1. Mg2MnRuN4 (No. 10): r2SCAN net magnetization 0.00 μB per atom
2. LiNi3O4 (Cmmm), (021) surface: r2SCAN work function 4.67 eV
3. Zr3Ti2Mn3 (No. 5): r2SCAN maximum local moment m_max 3.41 μB, saturation magnetic polarisation Js 0.20 T, absolute DOS spin polarization at EF 21 %
4. FeCo5In2N2 (I4/mmm): r2SCAN calculated E_gap 0.00 eV
5. BaFeZnP2 (No. 129): r2SCAN net magnetization 0.00 μB per atom
6. Li2HgTe2 (I-42d): r2SCAN+rVV10 calculated E_gap 1.29 eV
7. B2O3 (Cc): r2SCAN calculated density 3.15 g/cm³, energy relative to the most stable decomposition products 36 meV atom⁻¹, cohesive energy of the solid 6.69 eV atom⁻¹; vs lab value: B2O3 (amorphous): density = 1.8 g/cm³ (ambient conditions); B2O3 (phase not stated): cohesive energy = 3145.7 kJ/mol (298.15 K, enthalpy of atomisation at 298 K)
8. CrRu3Si2 (No. 164): r2SCAN bulk modulus B0 273 GPa
9. Ba3V2O7 (No. 139): r2SCAN mean atomic volume 13.8 Å³/atom
10. ZnW2O5 (P3m1): r2SCAN mean atomic volume 11.2 Å³/atom
11. antiperovskite Fe3AlC: PBEsol ΔEf -0.22 eV atom⁻¹
12. Cu2ThO4 (No. 88): HSE06 mean altermagnetic spin-splitting energy calculated with the HSE06 hybrid functional 0.055 eV
13. Ni3V2O6 (No. 12): r2SCAN calculated E_gap 0.76 eV
14. SrHgSn(0001) surface (No. 186): r2SCAN surface energy per unit area 0.71 J m⁻²
15. Pb3InSe3Br (No. 221): r2SCAN+rVV10 modulus of elasticity in shear 14 GPa, Young modulus 37 GPa
16. Ni2Pd3 (No. 139): r2SCAN maximum local moment m_max 1.04 μB, saturation magnetic polarisation Js 0.51 T, absolute DOS spin polarization at EF 76 %, energy change from FM to the most stable non-FM ordering 10 meV per magnetic atom
17. Nb3N5 (No. 62), without spin polarization: r2SCAN mean atomic volume 12.7 Å³/atom
18. manganese difluoride (No. 186): r2SCAN+U mean atomic volume 12.5 Å³/atom; vs lab value: MnF2 (P42/mnm): volume = 13.11 Å³/atom (diffraction)
19. ZrNbWN5 (No. 123): r2SCAN calculated density 6.61 g/cm³, cohesive energy of the solid 6.46 eV atom⁻¹, D(EF) 0.06 per eV per atom
20. TiNbAsSe (No. 26): PBEsol modulus of elasticity in shear 69 GPa, Young modulus 178 GPa
21. La2O2Se (P-3m1), (01-11) surface: r2SCAN+rVV10 ionization energy 4.71 eV
22. KLiMgTe2 (I-4m2): r2SCAN+rVV10 modulus of elasticity in shear 9 GPa, Young modulus 24 GPa
23. NaTaWN4 (P21/m): r2SCAN ΔEf -0.81 eV atom⁻¹
24. Sb3S4 (No. 62), without spin polarization: r2SCAN+rVV10 ΔEf -0.26 eV atom⁻¹
25. LiNbO3-type lead nickelate, double counting: following, bands: r2scan, kelvin: 600: r2SCAN+DMFT at 600 K, paramagnetic paramagnetic DFT+DMFT gap 0.0 eV, maximum persistent local magnetic moment along one axis in the paramagnetic state (DMFT) 1.85 μB, largest equal-time local moment ⟨m_z²⟩^(1/2) from dynamical mean-field theory (DMFT) 1.89 μB
26. Hf2TeO6 (No. 14): r2SCAN+rVV10 mean atomic volume 12.4 Å³/atom
27. Y4ZrSi (No. 57): r2SCAN ΔEf -0.34 eV atom⁻¹
28. IrO(O2)F (No. 71): r2SCAN+rVV10 mean atomic volume 12.3 Å³/atom
29. MnPdPt (I4/mmm): r2SCAN ΔEf -0.52 eV atom⁻¹
30. CaMgCoSnS4 (No. 6): r2SCAN ΔEf -1.23 eV atom⁻¹
31. rock salt gallium(III) nitride (No. 225): r2SCAN ΔEf -0.18 eV atom⁻¹; vs lab value: GaN (P63mc): formation enthalpy = -37.7 kcal/mol (N2 equilibrium pressure)
32. ScTa3N6 (Ia-3): r2SCAN net magnetization 0.00 μB per atom